{"formula": "HgZn3S3Te", "sg": "P3m1, trigonal", "xc": "QSGW", "theoretical minimum direct band gap [eV]": 1.292}
{"formula": "In2PAs", "sg": "C2/m, monoclinic", "xc": "HISS+SOC", "atomic volume [Å³/atom]": 21}
{"formula": "CdZn3Se3Te", "sg": "P3m1, trigonal", "xc": "Stillinger-Weber (force field)", "atomic volume [Å³/atom]": 25}
{"formula": "MgAsPN4", "sg": "Cc, monoclinic", "xc": "PET-MAD-S 1.6 (machine-learned potential)", "E_f [eV/atom]": -0.4}
{"formula": "Na2TlPO4", "sg": "I-42m", "xc": "AM05", "G_VRH [GPa]": 13.75, "Young's modulus E in the Hill approximation [GPa]": 37.79, "single-crystal elastic constant C11 [GPa]": 103.3, "single-crystal elastic constant C12 [GPa]": 30.26, "single-crystal elastic constant C13 [GPa]": 39.70}
{"formula": "α-quartz SiO2", "sg": "P3221", "case": "+2% biaxial strain in the (0001) plane", "xc": "non-SCC DFTB (tight binding)", "elastic strain energy [meV atom⁻¹]": 2.236, "mean in-plane stress σ∥ (positive = tensile) [GPa]": 1.401}
{"formula": "NaLiHfF6 (sodium lithium hafnium fluoride)", "sg": "P312, trigonal", "xc": "PET-MAD-S 1.6 (machine-learned potential)", "E_f [eV/atom]": -3.7}
{"formula": "TaRuPt4", "sg": "F-43m", "xc": "HISS", "atomic volume [Å³/atom]": 16}
{"formula": "AuCu2Sn intermetallic", "sg": "Amm2, orthorhombic", "xc": "r²SCAN", "electronic density of states near the Fermi level (within about 0.2 eV) [states/eV per atom]": 0.247}
{"formula": "CuIn4AlS8 (copper indium aluminum sulfide)", "sg": "P-42m, tetragonal", "xc": "HSE", "lowest ω_opt(Γ) (< 0 if imaginary) [1/cm]": 52.82}
{"formula": "trigonal barium disilicide", "sg": "P-3m1, trigonal", "case": "(10-10) plane strained biaxially by -0.75%", "experiment": "unstrained BaSi2 (P-3m1): volume = 25.20 Å³/atom (diffraction)", "xc": "r²SCAN+rVV10+SOC", "atomic volume [Å³/atom]": 25}
{"formula": "Ca2SeH2", "sg": "P-3m1, trigonal", "xc": "DFT-LDA", "E_f [eV/atom]": -1.2}
{"formula": "WGa2 intermetallic", "sg": "Cmcm, orthorhombic", "case": "in the WAl2 lattice", "xc": "GGA-PBEsol", "theoretical E_gap [eV]": 0.0}
{"formula": "Sr2TaNO3", "sg": "Cmcm", "case": "-3.6% biaxial strain in the (010) plane", "xc": "HSE", "theoretical E_gap [eV]": 1.7}
{"formula": "GaAl2P2As", "sg": "Imm2, orthorhombic", "xc": "GGA-PBEsol", "atomic volume [Å³/atom]": 21}
{"formula": "Co2AgGa2", "sg": "P-3m1", "xc": "HSE", "electronic density of states near the Fermi level (within about 0.2 eV) [states/eV per atom]": 0.270, "spin polarization P close to the Fermi level [%]": -11.72, "maximum local spin moment [Bohr magnetons]": 1.993}
{"formula": "SrCaBr4", "sg": "Cmmm", "case": "on the lattice of SrCaCl4", "xc": "ωB97X", "theoretical E_gap [eV]": 10.5}
{"formula": "SrCa2NSb", "sg": "P4/mmm, tetragonal", "xc": "HSE", "lowest ω_opt(Γ) (< 0 if imaginary) [1/cm]": 77.97}
{"formula": "TaTiSi (tantalum titanium silicide)", "sg": "Fmmm, orthorhombic", "xc": "r²SCAN", "bulk resistivity at room temperature [μΩ cm]": 28}
{"formula": "LiSnAs (lithium tin arsenide)", "sg": "R-3m, rhombohedral", "case": "(10-10) plane strained biaxially by -3%", "xc": "r²SCAN", "lowest ω_opt(Γ) (< 0 if imaginary) [1/cm]": 62.75}
{"formula": "LaLuAg2O2 (lanthanum lutetium silver oxide)", "sg": "Imma, orthorhombic", "xc": "GGA-PBEsol", "remark": "doubtful: the cell and its end members may not have kept one structure", "E_mix (ref. LaAgO and LuAgO, both P4/nmm) [meV atom⁻¹]": 8.419}
{"formula": "A15 tungsten", "case": "(001) plane strained biaxially by +0.75%", "xc": "GGA-PBEsol", "lowest ω_opt(Γ) (< 0 if imaginary) [1/cm]": 97.16}
{"formula": "Sn3SeTeS", "sg": "C2", "xc": "r²SCAN+SOC", "remark": "doubtful: the cells may differ in a second way, such as a distortion that only some of them made, so their differences needn't come from the stated change", "atomic volume [Å³/atom]": 29}
{"formula": "PdPtNi8 intermetallic", "sg": "P4/m, tetragonal", "xc": "AM05", "theoretical E_gap [eV]": 0.0}
{"formula": "Pt3Al intermetallic", "sg": "Pm-3m, cubic", "case": "(110) biaxial strain, ε∥ = +1.6%, ε⊥ = 0", "xc": "CHGNet 0.3.0 (machine-learned potential)", "lowest ω_opt(Γ) (< 0 if imaginary) [1/cm]": 48.37}
{"formula": "W2AgRh intermetallic", "sg": "Pmm2, orthorhombic", "xc": "mBEEF", "electronic density of states near the Fermi level (within about 0.2 eV) [states/eV per atom]": 0.665, "mean Fermi speed [10⁵ m/s]": 4.146}
{"formula": "Ti2RuRh intermetallic", "sg": "Fm-3m, cubic", "xc": "GGA-PBEsol", "bulk resistivity at room temperature [μΩ cm]": 34}
{"formula": "TaW2Nb intermetallic", "sg": "Pm, monoclinic", "xc": "r²SCAN+SOC", "theoretical E_gap [eV]": 0.0}
{"formula": "Al2SeSI2", "sg": "P-1, triclinic", "xc": "HSE06+D3", "lowest ω_opt(Γ) (< 0 if imaginary) [1/cm]": 20.18}
{"formula": "Tl3BiSe4", "sg": "I4/mmm", "xc": "GGA-PBEsol", "electronic density of states near the Fermi level (within about 0.2 eV) [states/eV per atom]": 0.436, "G_VRH [GPa]": 15.05, "Young's modulus E in the Hill approximation [GPa]": 40.92, "single-crystal elastic constant C11 [GPa]": 91.10, "single-crystal elastic constant C12 [GPa]": 41.75, "single-crystal elastic constant C13 [GPa]": 28.41}
{"formula": "B1 indium nitride", "case": "(110) plane strained biaxially by -0.8%", "xc": "GGA-PBEsol", "elastic strain energy [meV atom⁻¹]": 1.864, "mean in-plane stress σ∥ (positive = tensile) [GPa]": -3.002}
{"formula": "Cd3Sc3As3SeS2", "sg": "Cm", "xc": "DFT-LDA", "E_f [eV/atom]": -0.8}